First-principles data

According to optB88-vdW, Pt5AgSi in P4/mmm has a mean atomic volume of 16.1 Å^3/atom.
At the HSE03 level, GaAl₃PAsSb₂ in Amm2, No. 38 shows a mean atomic volume of 25.4 Å^3/atom.
According to r²SCAN, beryllium zinc telluride (BeZnTe₂) in Cm, No. 8 has a mean atomic volume of 25.5 Å^3/atom.
At the PET-OMat-S (machine-learned potential) level, rock-salt PbTe in Fm-3m (+2.25% uniaxial strain along [110]) shows a mean atomic volume of 35.7 Å^3/atom. When unstrained PbTe (Fm-3m) is measured, the volume is 33.36 Å³/atom (120 K, diffraction).
According to rev-vdW-DF2, Sc₂RuPd intermetallic in P4/mmm, No. 123 has a mean atomic volume of 16.9 Å^3/atom.
According to PBEsol, Al4P2AsSb in Pmm2 has a mean atomic volume of 23.0 Å^3/atom.
According to r²SCAN+D3(BJ), BiSrAsO₆ in P312, No. 149 (+1.2% biaxial strain in the (0001) plane) has a mean atomic volume of 14.2 Å^3/atom.
At the r²SCAN level, Ca4CoCuAg2N2 in I4/mmm shows a mean atomic volume of 18.5 Å^3/atom.
At the PBEsol level, Ta₂CuPdAl₂ intermetallic in C2/m, No. 12 shows a mean atomic volume of 14.7 Å^3/atom.
According to r²SCAN, HfScYMgO₆ in R3, No. 146 (-1.2% biaxial strain in the (0001) plane) has a mean atomic volume of 12.0 Å^3/atom.
According to PBEsol, gallium aluminum nitride (GaAlN₂) in R3̄m, No. 166 has a mean atomic volume of 8.8 Å^3/atom.
At the PBEsol level, magnesium zinc oxide (MgZn₄O₅) in I4/mmm, No. 139 (-0.75% biaxial strain in the (100) plane) shows a mean atomic volume of 9.6 Å^3/atom.
At the LDA level, TaW₂Mo intermetallic in C2/m, No. 12 shows a mean atomic volume of 15.7 Å^3/atom.
According to r²SCAN, ScRhAu₂ intermetallic in P4/mmm, No. 123 (+1.5% uniaxial strain along [110]) has a mean atomic volume of 16.6 Å^3/atom.
At the PBEsol level, SbB4P3As2 in R3m (at 6 GPa) shows a mean atomic volume of 14.0 Å^3/atom.
According to HSE06, ScInTe2 in P63/mmc has a mean atomic volume of 30.9 Å^3/atom.